DFT results

[HSE] fangite (Tl₃AsS₄), at the r2SCAN+rVV10 geometry: calculated minimum direct band gap = 2.22 eV [lab value: band gap 1.8 eV]
[optB88-vdW] AuBe5-type ZrNi₅: lattice parameter a = 6.693 Å [lab value: a = 6.71 Å (powder X-ray diffraction)]
[revPBE+D3] mullite-type Bi₂Ga₄O₉: lattice parameter a = 7.957 Å, cell length b = 8.380 Å, c = 5.959 Å [lab value: a = 7.64, b = 8.114, c = 5.794 Å (293 K, diffraction, on the paper's own axes)]
[vdW-DF3-opt2] YGa (Cmcm, orthorhombic): magnetic moment = 0.00 μB/atom